Compound	Symmetry	Case	Theory	Atomic volume [A^3/atom]	experimental value
Pt2NiGa	I4/mmm	-	GGA-PBEsol	13.5	-
Fe2YLaC4	No. 1	m/n superlattice, m = 1, n = 1	SevenNet-0 (machine-learned potential)	13.1	-
Cr2B	No. 140	-	HSE12	9.0	volume 9.67 Å³/atom (diffraction)
CsRbAgCuTe2	P-6m2	2 + 2 superlattice	GGA-PBEsol	33.4	-
Pd2Cu2Ni3Mo	No. 25	m/n superlattice, m = 1, n = 1	GGA-PBEsol	12.3	-
Ni4ZrHfSi4	No. 65	m/n superlattice, m = 1, n = 1	optPBE-vdW	13.9	-
Hf2ScP	No. 63	-	r²SCAN	19.5	-
CuLuSi	No. 194	-	GGA-PBEsol	17.0	volume 17.33 Å³/atom (diffraction)